Simulation summary

BaSrOCl2 (C2/m, no. 12)
functional: an estimate of Ce³⁺'s light (r2SCAN+U ΔSCF and a learned potential's force constants)
Ce(III) luminescence Stokes shift (est.): 0.37 eV
estimated spectral width of each of the two luminescence bands of trivalent cerium at 300 K: 250 meV

RbBiO3 (Pnma)
functional: r2SCAN, with faces that a learned potential relaxed and DFT didn't
5 nm particle formation energy from slabs optimized with a machine learning potential rather than DFT: -1.110 eV atom⁻¹

Nd2Rh2Al (Cmce)
functional: DFT (r2SCAN)
formation energy: -0.8 eV atom⁻¹

In18GeSb6S35 (Pm, no. 6)
functional: HSEsol
computed band gap: 1.5 eV

O3-lithium chromium oxide, neutral O vacancy defect, under oxygen-rich conditions
functional: r2SCAN+U
energy of formation: 5.6 eV

AgCd2BS4 (I-42m, no. 121)
functional: DFT (r2SCAN)
mass density: 4.75 g/cc
energy relative to the most stable decomposition products: 29 meV/atom
cohesion energy: 3.44 eV atom⁻¹

PtSiS (Pbca), (001) surface
functional: r2SCAN+rVV10
ionization energy: 5.8 eV

Tl2Si4O9 (P63/m, no. 176)
functional: DFT (r2SCAN)
formation energy: -2.6 eV atom⁻¹

Mo2O3 (molybdenum(III) oxide) (R-3c, no. 167)
functional: r2SCANh
computed direct gap E_g^dir: 0.19 eV
mass density: 7.45 g/cc

Cs2LuYSi2S8 (P21, no. 4)
functional: PBEsol ΔSCF, scaled to measurement
energy of the first 4f→5d absorption band of Ce³⁺: 2.93 eV
emission energy E_em of the 5d → 4f transition of Ce³⁺: 2.61 eV

Co3NiSi10 (P-3m1)
functional: DFT (r2SCAN)
average volume per atom: 13 Å3/atom

IrSi (iridium monosilicide) (P213, no. 198), (210)-oriented surface
functional: DFT (r2SCAN)
WF: 5.0 eV
observed: IrSi (Pnma): work function = 5.08 eV (photoemission in UHV)

Ga4AsP3 (P-43m, no. 215)
functional: DFT (r2SCAN)
magnetic moment: 0.0 μ_B/atom

Ge2Si11 (Pnma, no. 62)
functional: hybrid DFT (HSE06)
formation energy: 0.0 eV atom⁻¹

EuSc22HfTe12S24 (Pmm2, no. 25)
functional: r2SCAN+rVV10
mass density: 3.99 g/cc
energy relative to the most stable decomposition products: 43 meV/atom
cohesion energy: 5.34 eV atom⁻¹

(10-17) V5B12 surface (R-3m, no. 166)
functional: DFT (r2SCAN)
γ_surf: 3.4 J m⁻²

Li2SbF5 (Cm, no. 8)
functional: hybrid DFT (HSE06)
computed band gap: 6.5 eV

RuW17S36 (Amm2, no. 38)
functional: r2SCAN+rVV10
mass density: 7.43 g/cc
energy relative to the most stable decomposition products: 47 meV/atom
cohesion energy: 5.68 eV atom⁻¹

BaHfN2 (P63/mmc, no. 194)
functional: r2SCAN+rVV10
incompressibility: 161 GPa

ZnAl2GeP4 (I-4, no. 82)
functional: DFT (r2SCAN)
incompressibility: 88 GPa

Y11ScCo35GaB24 (Cm)
functional: DFT (r2SCAN)
formation energy: -0.4 eV atom⁻¹

CsRb3MgBr6 (R-3c, no. 167)
functional: hybrid DFT (HSE06)
computed direct gap E_g^dir: 5.18 eV

chalcopyrite ZnSiAs2 (I-42d), (110) surface, slab: large
functional: the study of adsorption in HSE06 (starting from r2SCAN's structures)
HSE06 adsorption energy of CO: -0.36 eV

Ba4Pt2HfTiO12 (R-3m, no. 166)
functional: hybrid DFT (HSE06)
computed band gap: 3.0 eV

SrAg2GeS4 (P3221)
functional: HSE06+D3
magnetic moment: 0.0 μ_B/atom

KCa7YCu7F32 (P2, no. 3)
functional: r2SCAN+U
computed band gap: 2.8 eV

half-Heusler LiGaSn (F-43m), (210) surface
functional: DFT (r2SCAN)
γ_surf: 0.7 J m⁻²

Ti3CuAu2 (P21/m)
functional: DFT (r2SCAN)
mass density: 10.41 g/cc
energy relative to the most stable decomposition products: 19 meV/atom
cohesion energy: 4.49 eV atom⁻¹
D(E_F): 0.68 per eV per atom

GaVO4 (gallium vanadate) (C2221, no. 20)
functional: r2SCAN+U
computed band gap: 3.6 eV

Mg5Zn14ScO(OH)20F19 (P1, no. 1)
functional: DFT (r2SCAN)
average volume per atom: 9 Å3/atom

ZnMnN2 (P3m1, no. 156)
functional: DFT (r2SCAN)
formation energy: -0.3 eV atom⁻¹

HgBe2Te3 (Imm2, no. 44)
functional: r2SCAN+rVV10
mass density: 6.45 g/cc
energy relative to the most stable decomposition products: 24 meV/atom
cohesion energy: 3.01 eV atom⁻¹